formula  symmetry  functional  atomic volume [Å3/atom]  experiment
samarium titanium germanide (SmTiGe)  I4/mmm, #139  DFT (r2SCAN)  22.1  volume = 21.49 Å³/atom (diffraction)
calcium yttrium fluoride (CaY₂F₈)  C2/m, #12  DFT (r2SCAN)  12.6  -
Sc₂SeBr₂  R3̄m, #166  r2SCAN+rVV10  24.1  -
intermetallic Zr₄Bi₃  I4̄3d, #220  DFT (r2SCAN)  24.5  -
TiCeSbO₆  P312, #149  r2SCAN+U  13.4  -
yttrium palladium germanide (Y₄Pd₃Ge)  Pmm2, #25  DFT (r2SCAN)  22.7  -
CdCl2-type CdBr2  R-3m  r2SCAN+rVV10  28.8  -
intermetallic YPtGa₄  Cmcm, #63  DFT (r2SCAN)  18.1  -